Simulation summary

DFT-r2SCAN run on thorium orthosilicate (ThSiO4), (110)-cut slab, ~13 Å thick finished: ionization potential = 7.3 eV
PBE+D3(BJ) run on 6R-tantalum(IV) sulfide, isolated sheet, 3 ML finished: density of states within about 0.2 eV of the Fermi level = 0.536 states/eV per atom
PET-OMat-S (machine-learned potential) run on Fe2CoPd intermetallic in #123, (110)-oriented surface, film thickness 5.8 Å finished: surface energy = 2.0 J/m2
SevenNet-0 (machine-learned potential) run on η-AuSn4 in #68 finished: volume = 26 Å³/atom [lab value: AuSn4 (Aea2): volume = 24.84 Å³/atom (diffraction)]
DFT-PBEsol run on W2Re intermetallic in #69, (001)-oriented surface, film thickness 19.9 Å finished: work function = 5.0 eV
DFT-PBEsol run on PtAu in P-6m2, (11-20) surface, 7.0 Å film finished: work function = 5.2 eV
DFT-r2SCAN run on yttrium aluminum silicide (Y2AlSi2) in #12, neutral Al on the Y site (Al_{Y}), 35-atom simulation cell finished: mean outward shift of the defect site's first shell of neighbours = -0.006 Å, largest shift of a host atom = 0.086 Å
DFT-PBE run on AlTaO4 in Pbcn, (010) surface, 5.7 Å film finished: ionization potential = 7.5 eV